First-principles data

* rhombohedral Ga₃InS₆ (space group R3): r2SCAN volumetric mass density 4.468 g/cm^3, mean nearest-neighbour distance 2.405 Å, unit-cell parameter a 6.264 Å, c-axis lattice parameter 16.94 Å, average Ga-site bond length (6 nearest neighbors) 2.480 Å
* monoclinic Ag₄InSn₃Sb₄ (space group Pm): SG4 average volume per atom 23 Å3/atom
* monoclinic Sr₂Mg₂Pd₂SnGe₃ (space group C2): r2SCAN mean interatomic distance between germanium and its 5 nearest neighbouring atoms 2.634 Å, mean interatomic distance between tin and its 5 nearest neighbouring atoms 2.771 Å
* cubic double perovskite strontium aluminum niobate: B1WC theoretical energy gap 4.5 eV
* beta-beryllium oxide: HSE06 (remark: doubtful: it includes the strain energy of another functional's geometry) ΔE_f -2.9 eV/atom; vs experiment: BeO (bromellite, P63mc): formation enthalpy = -609.4 kJ/mol (298.15 K)
* tetragonal VNi₆Cd (space group P4/mmm): PBEsol average volume per atom 12 Å3/atom
* monoclinic MgBe₂S₃ (space group Cc): r2SCAN average ε_∞ 4.551, n_avg (long-wavelength limit, mean over directions) 2.133
* Sn3Si7 (space group Imm2): PBEsol min. optical phonon freq. at Γ (imag. as negative) 39.15 1/cm
* tetragonal Zn₄SSeTe₂ (space group I4̄2m): PBEsol direction-averaged hole mass m_h (harmonic mean) 0.211 m_0, G_H 26.98 GPa, polycrystalline Young's modulus (Hill) 70.24 GPa, elastic modulus C11 82.74 GPa, elastic modulus C12 47.89 GPa
* tetragonal Cd₆SeTe₅ (space group P4̄m2): PBEsol average volume per atom 33 Å3/atom
* Sc4AsSb2Bi (space group P2/m), -3.6% biaxial strain in the (001) plane: r2SCAN near-Fermi-level density of states (DOS, window half-width ≈ 0.2 eV) 0.166 states/eV per atom, strain-induced change in total energy 24.34 meV per atom, mean in-plane stress (negative in compression) -4.543 GPa
* orthorhombic LuO₃ (space group Cmcm), +1% (001) biaxial strain: optB88-vdW near-Fermi-level density of states (DOS, window half-width ≈ 0.2 eV) 1.082 states/eV per atom
* GdYIr3Ga (space group R3m): PBEsol magnetization M 1.2 μB per atom
* tetragonal NaLiCuPS₄ (space group I4̄): LDA (remark: doubtful) direction-averaged hole mass m_h (harmonic mean) 1.599 m_0
* tetragonal Ru₂AlP (space group P4/mmm): HSE06 theoretical energy gap 0.0 eV
* tetragonal SrCoZn₆ (space group P4/mmm): LDA (remark: doubtful) average volume per atom 17 Å3/atom
* hexagonal CsLuO₂ (space group P6₃/mmc): r2SCAN average volume per atom 18 Å3/atom
* tetragonal CaRu₂Al₃ (space group P4/mmm): PET-OMAD-S (machine-learned potential) G_H 71.35 GPa, polycrystalline Young's modulus (Hill) 175.1 GPa, elastic modulus C11 212.8 GPa, elastic modulus C12 80.47 GPa, elastic modulus C13 64.48 GPa, elastic modulus C33 141.7 GPa
* tetragonal Cs₂FeGeTe₄ (space group I4̄2m): PET-OMat-S (machine-learned potential) G_H 10.79 GPa, polycrystalline Young's modulus (Hill) 25.64 GPa, elastic modulus C11 24.85 GPa, elastic modulus C12 4.32 GPa, elastic modulus C13 3.57 GPa, elastic modulus C33 58.86 GPa
* NaGaSe2 (space group I-42d): r2SCAN ΔE_f -1.0 eV/atom
* cubic Mn₂CoSn (space group F4̄3m), +2% (111) biaxial strain, out-of-plane dimension fixed: r2SCAN (remark: doubtful: a reported test of magnetic order or of stability may not show what is said of it) magnetization M 2.2 μB per atom; vs experiment: unstrained Mn2CoSn (F-43m): saturation moment per atom = 0.745 μB (polycrystal, 5 K, SQUID)
* brookite titanium dioxide, [001] axis strained by +1.6%, remaining dimensions unchanged: r²SCAN+D3(BJ)-ATM strain-induced change in total energy 2.708 meV per atom, σ_uniaxial (tensile > 0) 4.975 GPa
* HfAlSe (space group P4/nmm): PBEsol (remark: without LO-TO splitting) highest optical phonon frequency at Γ 403 1/cm
* tetragonal ZrNi₅As (space group P4/mmm), fixed ZrPd₅As cell: r2SCAN mean nearest-neighbour distance 2.628 Å, average first-shell bond length around the Ni site 2.810 Å